Simulation summary

Compound, Space group, System, expt., Method, Remark, Theoretical bandgap [eV]
Mo2SrSi2C, P4/mmm, -, -, LAK, -, 0.00
HfMgLi2Se4, P2/m, -, -, DFT (r2SCAN), -, 1.11
ordered In0.5Al0.5As0.25P0.75, R3m, -, -, hybrid DFT (HSE06), -, 1.62
chalcopyrite magnesium silicon arsenide, I-42d, "biaxially strained by +3% in the (001) plane, cell otherwise fixed", unstrained MgSiAs2 (I-42d): band gap = 1.83 eV, B3PW91, -, 2.21
Al2IrRh, Fm-3m, -, -, PBEsol+DMFT, -, 0.00
ordered Cd0.25Hg0.25Zn0.5S, Cm, +0.75% axial strain in the [010] direction, -, hybrid DFT (HSE06), -, 2.05
InAgAuCu, I-4m2, -, -, hybrid DFT (HSE06), -, 0.00
ramsdellite TiO2, Pnma, -1.2% biaxial strain in the (100) plane, unstrained TiO2 (phase not stated): band gap = 3.0 eV (bulk), DFT (PBEsol), -, 2.60
InNaRb2Cl4, P2/m, -, -, evGW0@r²SCAN, -, 5.43
CuAgRb2Te2, P-6m2, fixed K2AgCuTe2 cell, -, evGW@r²SCAN, -, 1.72
PbHfSe3Te, P3m1, -, -, HSE06+D3(BJ), -, 0.00
tetragonal caesium azide, I4/mcm, -, -, HISS+SOC, -, 5.99
NbCrSr2O6, C2/m, "[010] axis strained by +3%, remaining dimensions unchanged", unstrained NbCrSr2O6 (Fm-3m): band gap = 2.36 eV (diffuse reflectance), hybrid DFT (HSE06), not the ground state, 3.35
ordered In0.8Ga0.2P0.2As0.8, Imm2, -2.4% axial strain in the [010] direction, -, r²SCAN+SOC, -, 0.21
Ca2SrBaAs2O, I4mm, -, -, RS-DDH, -, 1.56
InZnAu2Ba, F222, -, -, hybrid DFT (HSE06), -, 0.00
manganese fluorotitanate (MnTiF6), Fm-3m, +1% axial strain in the [111] direction, -, hybrid DFT (HSE06), -, 3.99
InScO, R-3m, -, -, WC, -, 0.00
ordered Sn0.25Si0.25Ge0.5, Pmm2, P = 4.5 GPa, -, HSEsol, -, 0.31
LiAg5, Pmmm, -, -, DFT (r2SCAN), -, 0.00
InVZrC, P-3m1, -, -, hybrid DFT (HSE06), -, 0.00
AlNaH2, Cmcm, -, -, DFT-LDA, -, 0.64
magnesium selenide (MgSe), P4/nmm, -, "MgSe (zinc blende, F-43m): band gap = 4.05 eV (300 K)", LAK, -, 3.04
GaPO4, Cmcm, on the lattice of GaVO4, unstrained GaPO4 (P3121): band gap = 7.1 eV, DFT (r2SCAN), -, 3.11